Within r²SCAN, In-site Sn in InGa2P3 in I-4m2 (1/5 substitution) is found to have a cell length a of 3.968 Å, a c lattice constant of 16.91 Å, an avg. dopant–NN distance (4 neighbors) of 2.538 Å and a relative change in volume per atom of 0.883 %.

Ga substituting for Al (site 2 of 5) in WMoAl10 in P312 (1 in 30) was studied in PBE, where its cell length a equals 4.916 Å, its c lattice constant equals 8.882 Å, its avg. dopant–NN distance (12 neighbors) equals 2.812 Å and its relative change in volume per atom equals 0.158 %.

Within r²SCAN, V2CSi in R-3m is found to have a cell length a of 2.879 Å, a c lattice constant of 19.10 Å, a ρ of 5.159 g/cm³, a mean NN distance of 2.165 Å and a shortest interatomic contact of 2.004 Å.

Ti2ZrS6 in P-3m1 was studied in PBE+D3(BJ), where its cell length a equals 3.465 Å and its c lattice constant equals 16.66 Å.

Sr-site Ba in SrCd2As2 in P-3m1 (1/6 substitution) was studied in r²SCAN, where its cell length a equals 4.494 Å, its c lattice constant equals 7.506 Å, its avg. dopant–NN distance (6 neighbors) equals 3.263 Å and its relative change in volume per atom equals 1.202 %.

Measurements on YTaO4 (P2/c) find a = 5.11, c = 5.292 Å (XRD, on the paper's own axes). Within PBE, M'-type YTaO4 is found to have a cell length a of 5.138 Å, a lattice constant b of 5.523 Å and a c lattice constant of 5.326 Å.

Te substituting for Sb (next to 1 Al and 3 Ga) in GaAlPSb in R3m (1 in 8) was studied in PBEsol, where its cell length a equals 4.107 Å, its c lattice constant equals 40.16 Å, its avg. dopant–NN distance (4 neighbors) equals 2.696 Å and its relative change in volume per atom equals 0.018 %.

Within PBEsol, a substitutional Mo dopant in hcp Re (1/36 substitution) is found to have a cell length a of 2.749 Å, a c lattice constant of 4.457 Å, an avg. dopant–NN distance (12 neighbors) of 2.758 Å and a relative change in volume per atom of 0.188 %.

Within PBE, Se-site P (next to 1 Cd and 3 Mg) in MgCdSe2 in P3m1 (12.5% P-doped) is found to have a cell length a of 4.309 Å, a c lattice constant of 6.998 Å, an avg. dopant–NN distance (4 neighbors) of 2.538 Å and a relative change in volume per atom of -0.945 %.

In the lab, BaRh2 (Fd-3m) shows a = 7.852 Å (C15). MgCu2-type BaRh2 was studied in r²SCAN, where its cell length a equals 7.866 Å.

Within PBE+D3(BJ), VSnS4 in P2/m is found to have a cell length a of 5.420 Å, a lattice constant b of 3.444 Å, a c lattice constant of 6.273 Å, a ρ of 4.225 g/cm³, a mean NN distance of 2.407 Å and an interaxial angle β in the conventional cell of 90.80 degrees.

An ultrathin sheet of TiSn2Se6 was studied in PBEsol, where its cell length a equals 3.656 Å, its lattice constant b equals 19.71 Å and its geometric thickness (center to center of the outermost atoms) equals 3.227 Å.

Within PBEsol, a sheet of PtSe2 is found to have a cell length a of 3.699 Å and a geometric thickness (center to center of the outermost atoms) of 2.598 Å.

Ti-site Hf in ZrTiN2 in R-3m (1/7 substitution) was studied in PBE, where its cell length a equals 3.153 Å, its c lattice constant equals 15.41 Å, its avg. dopant–NN distance (6 neighbors) equals 2.205 Å and its relative change in volume per atom equals 1.572 %.

Within PBE, GaInN2 in R-3m is found to have a cell length a of 3.177 Å, a c lattice constant of 15.64 Å, a ρ of 7.745 g/cm³, a mean NN distance of 2.217 Å and an average distance between In and its 6 nearest neighbours of 2.323 Å.

As measured, BaH2 (Pnma) has a = 6.792, b = 4.168, c = 7.858 Å (diffraction, on the paper's own axes). BaH2 in Pnma was studied in r²SCAN, where its cell length a equals 6.792 Å, its lattice constant b equals 4.147 Å and its c lattice constant equals 7.852 Å.